Computed values

formula	space group	case	functional	result	expt.
TaNi4Be (114)	I4/mmm	ISPIN = 1	r2SCAN	surface energy 2.61 J m⁻²	-
PbS	P21/c	-	r2SCAN+rVV10	bulk elastic modulus 39 GPa	PbS (alpha, rock salt (B1), Fm-3m): bulk modulus 51 GPa (angle-dispersive powder XRD in DAC)
HfZrRu2 (211)	Fm-3m	-	r2SCAN	surface energy 2.57 J m⁻²	-
Cs4Mg3As2S2	P2	-	HSE06+D3	E_f -1.01 eV/atom	-
Hf2SnB3	P-3m1	-	r2SCAN	mean atomic volume 13.1 A^3/atom	-
Sr3Mg4Sn4	Immm	-	r2SCAN	mean atomic volume 28.4 A^3/atom	-
Al2Rh4O9	P-3c1	-	HSE06	calculated electronic band gap 3.14 eV	-
MnFe3Co2Si2	R3m	-	r2SCAN	maximum on-site magnetic moment 2.82 μB; spontaneous magnetization 1.23 T; spin polarization ratio at the Fermi energy (absolute value) 62 %; energy by which FM order is favored over the best competing order 31 meV per magnetic atom	-
CsTl3F4	Pm	-	r2SCAN+rVV10	E_f -2.11 eV/atom	-
Al5As3SeS2	Pmc21	-	r2SCAN+rVV10	bulk elastic modulus 51 GPa	-
Sc2SnO (10-11)	P3121	-	r2SCAN	surface energy 1.20 J m⁻²	-
TiSi5O12	C2	-	r2SCAN	EST(h⁺) 0.68 eV; energy of the self-trapped hole level above the valence band maximum 1.91 eV	-
Mg2SnSe4	I4/mmm	-	r2SCAN+rVV10	mean atomic volume 23.2 A^3/atom	-
LiNb14O15 (001)	Pmmm	-	RPBE	energy of nitrogen adsorption with the revised Perdew–Burke–Ernzerhof (RPBE) functional -2.07 eV	-
Hf15Ni29CdAl15	I-4	-	r2SCAN	net spin moment 0.00 μ_B/atom	-
Zr5SiBi3	P63/mcm	-	r2SCAN	mean atomic volume 22.1 A^3/atom	-
InMo2S4	R32	-	a learned potential, on a structure that the potential relaxed and DFT didn't	mean atomic volume of the structure optimised with a machine-learned potential and not with DFT 19.04 A^3/atom; ΔEf with both energy and relaxation from an ML potential instead of DFT -0.757 eV/atom; ML-potential decomposition energy (negative if stable, structure relaxed by the potential and not by DFT) 53 meV/atom	-
NaYSiO4	Pnma	-	r2SCAN	E_f -3.22 eV/atom	-
ScNbRu2 (311)	F-43m	-	r2SCAN	surface energy 1.51 J m⁻²	-
Li4HgCdSn2S8 (100)	Pm	-	HSE06, as a correction to r2SCAN+rVV10	ionisation energy (IE) of the most stable crystal face calculated with HSE06 6.62 eV; depth of the HSE06 conduction band minimum below the vacuum level 3.83 eV	-
Li2Zr9C6O6	C2/m	-	r2SCAN	net spin moment 0.00 μ_B/atom	-
rhombohedral BiAlO3	R3c	(10-14) surface	r2SCAN+rVV10	surface energy 1.51 J m⁻²	-
TaPd12Al3	P4/mmm	(114) surface	r2SCAN	surface energy 1.62 J m⁻²	-
AlTe	P63/mmc	-	r2SCAN+rVV10	bulk elastic modulus 25 GPa	-